Computed values

| Compound | Space group | System | observed | Theory | Volume [Å3/atom] |
|---|---|---|---|---|---|
| L10 TiRh | - | - | volume = 14.60 Å³/atom (diffraction) | PW91 | 15.0 |
| CoNi3Si8 | Cmmm | -0.5% (001) biaxial strain | - | GFN1-xTB (tight binding) | 14.5 |
| Cd3S2Se | P3m1 | - | - | DFT-r2SCAN | 26.5 |
| Hf3TiNb2N6 | P-3m1 | - | - | WC | 10.9 |
| HfZrS4 | P2_1/m | - | - | PET-OMat-S (machine-learned potential) | 20.3 |
| TaGeSi | I4mm | +1% uniaxial deformation along [110] | - | DFT-PBEsol | 15.2 |
| Ni3Cu5 | Cm | +1.5% biaxial strain in the (001) plane | - | EAM (force field) | 11.8 |
| Cd4HgTe5 | Imm2 | - | - | PET-OMat-S (machine-learned potential) | 36.5 |